rev-vdW-DF2 predicts that SiSbCl (P3m1) has a mean Fermi velocity of 4.116 10⁵ m/s.
MACE-MPA-0 (machine-learned potential) gives hcp Cd (P63/mmc) (+1% biaxial strain in the (0001) plane) a volume of 22.9 Å³ per atom. Experimentally, unstrained Cd (P63/mmc) has a volume of 21.59 Å³/atom (diffraction).